When potassium tungstate (K2WO4) (space group C2/m) is calculated with HSE06, corrected for spin-orbit coupling, the calculated Eg^dir is 6.31 eV.
In the lab, BaIn2O4 (P21/c) shows a band gap of 2.8 eV (monoclinic, powder, diffuse reflectance). We ran PBE0 on BaIn2O4 (space group P21/c) and found that its calculated Eg^dir is 3.50 eV.
We ran PBE+D3 on Cs4Ge(P2Se6)2 (space group Pca21) and found that its calculated Eg^dir is 1.22 eV.
In experiments on HgIn2S4 (Fd-3m), the smallest direct gap is 1.75 eV (optical reflection). When HgIn2S4 (space group Fd-3m) (on the r2SCAN structure) is calculated with mBJ, the calculated Eg^dir is 1.85 eV.